{"compound": "tetragonal TaNi2Al3", "space_group": "#123", "method": "PET-OMat-S (machine-learned potential)", "volume per atom [Å^3/atom]": 14}
{"compound": "tetragonal ordered FeNi5As0.5P0.5", "space_group": "#139", "method": "r²SCAN+SOC", "electronic DOS in a window of about ±0.4 eV centered on the Fermi energy [states/eV per atom]": 0.487, "largest local magnetic moment (spin contribution) [μ_B]": 3.336, "largest orbital moment magnitude on any atom [μ_B]": 0.046}
{"compound": "orthorhombic Sc3NiC4", "space_group": "#71", "method": "DFT-HSE06", "electronic DOS in a window of about ±0.2 eV centered on the Fermi energy [states/eV per atom]": 0.137}
{"compound": "orthorhombic MgHg2S3", "space_group": "#36", "method": "DFT-PBEsol", "volume per atom [Å^3/atom]": 24}
{"compound": "monoclinic MgHg6Te7", "space_group": "#8", "system": "Te-site As (As_Te) (site 7 of 7), 1 out of 21", "method": "DFT-HSE06", "calculated electronic gap between occupied and empty levels [eV]": 0.000}
{"compound": "triclinic CaAg11Zn", "space_group": "#2", "system": "neutral Zn on the Ag site (Zn_Ag) (next to 12 Ag, 1 Ca and 1 Zn), 26-atom cell, chemical potentials of the pure elements", "method": "BEEF-vdW", "remark": "doubtful: it includes the strain energy of another functional's geometry", "defect formation energy [eV]": 0.0}
{"compound": "HfZr4C5", "space_group": "I4/mmm", "method": "PET-OMat-S (machine-learned potential)", "remark": "without LO-TO splitting", "highest phonon wavenumber at q = 0 (without LO–TO splitting) [cm^-1]": 587}
{"compound": "paratellurite (TeO2)", "system": "(100)-oriented surface, film thickness 9.7 Å", "method": "DFT-r2SCAN", "calculated lowest direct bandgap [eV]": 3.363, "observed": "bulk TeO2 (alpha-TeO2 (paratellurite), P41212): smallest direct gap 3.79 eV (powder, diffuse reflectance spectroscopy)"}
{"compound": "rhombohedral Ca4Ag2ZnGa", "space_group": "#166", "system": "(11-20)-oriented surface, film thickness 10.3 Å", "method": "GAM", "remark": "doubtful: it includes the strain energy of another functional's geometry", "surface energy γ [J m-2]": 0.7}
{"compound": "cubic Pd7Te", "space_group": "#225", "method": "DFT-PBEsol", "polycrystalline Poisson's ratio ν (Hill average)": 0.406}
{"compound": "rhombohedral Sc4Au2AgGa", "space_group": "#166", "method": "PET-OMat-S (machine-learned potential)", "remark": "without LO-TO splitting", "highest phonon wavenumber at q = 0 (without LO–TO splitting) [cm^-1]": 204}
{"compound": "tetragonal Ti4Fe3Pd", "space_group": "#123", "method": "PBEsol+DMFT", "max. long-lived d moment (PM state) [μ_B]": 0.472, "largest equal-time local magnetic moment of any d shell [μ_B]": 1.794}
{"compound": "tetragonal Cd2HgSSe2", "space_group": "#119", "method": "PET-MAD-S 1.6 (machine-learned potential)", "volume per atom [Å^3/atom]": 28}
{"compound": "Pb4SnS3Se2", "space_group": "Cm", "method": "DFT-r2SCAN", "volume per atom [Å^3/atom]": 28}
{"compound": "NaCl-type NpN", "system": "(001)-oriented surface, film thickness 19.2 Å", "method": "DFT (LDA)", "surface energy γ [J m-2]": 1.9}
{"compound": "Hf4ZrS10", "space_group": "P-3m1", "system": "Sn substituting for Hf (site 2 of 2), 1 in 12", "method": "DFT (LDA)", "remark": "doubtful: it includes the strain energy of another functional's geometry", "substitution energy [eV]": 4.3}
{"compound": "tetragonal SrPd2GaSn", "space_group": "#129", "system": "(100)-oriented surface, film thickness 6.9 Å", "method": "DFT-r2SCAN", "mean NN distance [angstrom]": 2.700, "vertical distance between the film's topmost and bottommost nuclei [angstrom]": 5.047, "min. internuclear distance [angstrom]": 2.454}
{"compound": "Cu2BiO4", "space_group": "I41/a", "method": "DFT-PBEsol", "volume per atom [Å^3/atom]": 11}
{"compound": "tetragonal NbCu2", "space_group": "#139", "system": "(100)-oriented surface, film thickness 5.4 Å", "method": "DFT-HSE06", "remark": "doubtful: it includes the strain energy of another functional's geometry", "surface energy γ [J m-2]": 2.2}
{"compound": "trigonal NiAl5", "space_group": "#164", "method": "MACE-MPA-0 (machine-learned potential)", "stiffness matrix element C44 [GPa]": 34.79, "polycrystalline Poisson's ratio ν (Hill average)": 0.342, "longitudinal acoustic velocity (polycrystalline average) [km s⁻¹]": 6.155, "S-wave velocity of the polycrystalline material [km s⁻¹]": 3.018, "θ_D from the mean sound velocity [K]": 407.7}
{"compound": "monoclinic Mo3S2Se3Te", "space_group": "#8", "method": "rVV10", "harmonic mean of the directional hole effective masses [m₀]": 0.976, "modulus of rigidity (Hill average) [GPa]": 29.99, "Hill-averaged Young's modulus [GPa]": 75.01, "polycrystalline Poisson's ratio ν (Hill average)": 0.251}
{"compound": "trigonal TaTi5C4Si2", "space_group": "#164", "system": "neutral Ti vacancy (V_Ti) (site 3 of 3), 48-atom cell, chemical potentials of the pure elements", "method": "optB88-vdW", "remark": "doubtful: it includes the strain energy of another functional's geometry", "defect formation energy [eV]": 7.5}
{"compound": "tetragonal Ta5VPt2", "space_group": "#115", "method": "AM05", "remark": "doubtful: it includes the strain energy of another functional's geometry", "mixing energy relative to V3Pt and Ta3Pt in the Pm-3n structure [meV/atom]": 19.87}
{"compound": "tetragonal Sc2N", "space_group": "#141", "system": "(001)-oriented surface, film thickness 4.7 Å", "method": "SCAN+rVV10", "electronic DOS in a window of about ±0.2 eV centered on the Fermi energy [states/eV per atom]": 0.856}